α-MnSe (space group Fm-3m) | DFT (r2SCAN) | formation energy per atom: -0.90 eV/atom; vs expt.: formation enthalpy -156.5 kJ/mol (powder, 298 K, Knudsen effusion at 1414-1628 K)
monoclinic CoCuO$_6$Se$_2$ (space group P2$_1$/c) | r2SCAN+U (remark: the magnetic order is undecided) | maximum local magnetic moment: 2.63 μB | saturation magnetisation μ_0M_s: 0.41 T | E(lowest non-FM order) − E(FM): 0.0 meV per magnetic atom
LiYBe2O4 (space group I-4) | DFT (r2SCAN) | net magnetic moment μ: 0.00 μB per atom
rhombohedral La$_2$O$_{10}$RaU$_2$ (space group R$\bar{3}$m) | DFT (r2SCAN) | theoretical energy gap: 1.77 eV
rhombohedral AsO$_7$VZr (space group R3) | DFT (r2SCAN) | formation energy per atom: -2.47 eV/atom
Cs2PdBr3Cl (space group Amm2), temperature: 300 | Boltzmann equation in PET-MAD, on a structure that the potential relaxed and DFT didn't | average κ$_L$ at room temperature (MLIP, BTE): 0.39 W/mK | κ$_{ph}$ at room temperature along the most thermally conductive direction, from the BTE using a machine learning potential (MLP): 0.43 W/mK | Boltzmann-transport lattice thermal conductivity κ$_l$ along the poorest-conducting direction at room temperature from a machine-learned force field: 0.34 W/mK | highest-to-lowest directional ratio of lattice thermal conductivity κ$_l$ at room temperature obtained by solving the BTE with a machine learning potential (MLP): 1.28 | average isotopically pure lattice thermal conductivity at room temperature (BTE, machine-learning potential): 0.39 W/mK | avg. phonon linewidth/frequency (300 K, BTE, ML potential): 7.7 %
MgWO4 (space group P63mc) | DFT (PBE) | formation energy per atom: -2.44 eV/atom; vs expt.: MgWO4 (P2/c): formation enthalpy -2.495 eV/atom (298 K)
hexagonal O$_7$V$_3$ (space group P6$_3$/m) | DFT (r2SCAN) | maximum local magnetic moment: 0.27 μB | saturation magnetisation μ_0M_s: 0.08 T | absolute DOS spin polarization at E$_F$: 100 % | E(lowest non-FM order) − E(FM): 0.0 meV per magnetic atom
K2TcBr6 (space group Fm-3m), double counting: following, kelvin: 600 | PBEsol+DMFT at 600 K, paramagnetic | maximum persistent local magnetic moment along one axis in the paramagnetic state (DMFT): 2.8 μB | largest unscreened (instantaneous) local moment along one axis within DMFT: 3.03 μB
rhombohedral BaGeMg$_4$Sb$_2$ (space group R3m) | HSEsol | theoretical energy gap: 0.44 eV
cubic Mn$_3$Se$_4$ (space group Fd$\bar{3}$m) | r2SCAN+rVV10 | formation energy per atom: -0.79 eV/atom
K2NaPdF6 (space group I4/mmm) | DFT (r2SCAN) (remark: the magnetic order is undecided) | maximum local magnetic moment: 0.60 μB | saturation magnetisation μ_0M_s: 0.00 T | E(lowest non-FM order) − E(FM): -1 meV per magnetic atom